Calculated properties

At the HISS level, As_O (6-fold site) in antiferrodistortive strontium titanate (1 in 24) (remark: doubtful) shows a calculated largest gap near E_F of 1.298 eV. As measured, undoped SrTiO3 (perovskite, I4/mcm) has a band gap of 3.26 eV (single crystal, 3 K, optical absorption).
According to r2SCAN, orthorhombic Zr3SnO8 (space group #71) has an electron band mass of 0.67 m_0.
According to GW (G0W0 from PBE), V_Cd^{0} (next to 2 Se and 2 Te) in monoclinic Mg2Cd2Se3Te (space group #8) (32-atom cell) has a calculated largest gap near E_F of 1.927 eV and a calculated electronic gap between occupied and empty levels of 1.927 eV.
According to HSE06, tetragonal NbPt8(0 0 1) surface (space group #139) (5.9 Å film) has a workfunction of 5.26 eV.